First-principles data

PET-OMAD-S (machine-learned potential) predicts that Cs3Bi3Se5S [Cm] has an energy of formation of -0.79 eV per atom.
LAK gives Rb2VMnF6 [Fm-3m] an energy of formation of -3.25 eV per atom.
r2SCAN predicts that AlCuTi [#129] (in the VCuAl lattice) has a resistivity times mean free path, ρλ (along c) of 16.88 10⁻¹⁶ Ω m².
rVV10 predicts that PdAu2SrGe [#44] has a density of states within about 0.2 eV of the Fermi level of 0.464 states/eV per atom.
r2SCAN predicts that PbSi3 [#12] (in the GeSi3 lattice) has a lowest optical phonon at the zone centre (negative if imaginary) of -26.36 cm⁻¹.
MACE-MPA-0 (machine-learned potential) predicts that Ta2RuAl [Immm] has a bulk modulus of 212 GPa.
PBEsol gives TaTiW2 [Imm2] a bulk modulus of 227 GPa.
r2SCAN predicts that ZnPd5Hf [#123] (in the NbPd5Zn lattice) has a density of states within about 0.2 eV of the Fermi level of 0.423 states/eV per atom.
PBEsol predicts that Zn5LaP [#123] has a density of states within about 0.2 eV of the Fermi level of 0.645 states/eV per atom, an elastic constant C11 of 78.46 GPa, an elastic constant C12 of 59.05 GPa, an elastic constant C13 of 45.36 GPa, an elastic constant C33 of 99.94 GPa and an elastic constant C44 of -5.07 GPa.
Experiment gives LaCuO2 (R-3m) a volume of 18.10 Å³/atom (diffraction). HSE06 predicts that LaCuO2 [C2/m] has a volume of 18.1 Å³ per atom.
WC gives CoDySi [#129] a net moment of 1.57 μB per atom.
r2SCAN-L gives Cu4PdAs [#216] a volume of 13.6 Å³ per atom.
PBEsol gives Sn2Be2PAs3 [#5] an energy of formation of -0.18 eV per atom.
When unstrained Ti3Cu4 (I4/mmm) is measured, the ordered moment is 0.17 μB (single crystal, for Ti, 5 K, single-crystal neutron diffraction). r2SCAN+D3(BJ)-ATM gives Ti3Cu4 [I4/mmm] (+1% biaxial strain in the (001) plane) a density of states within about 0.2 eV of the Fermi level of 0.398 states/eV per atom, a spin polarisation near the Fermi level of -6.50 % and a largest spin moment on one atom of 0.377 μB.
HSE06 gives Sr2AsCl [R-3m] (+3% biaxial strain in the (0001) plane) a calculated smallest direct gap of 2.078 eV.
rVV10 predicts that WSnS2Te2 [#187] has a lowest optical phonon at the zone centre (negative if imaginary) of -48.19 cm⁻¹.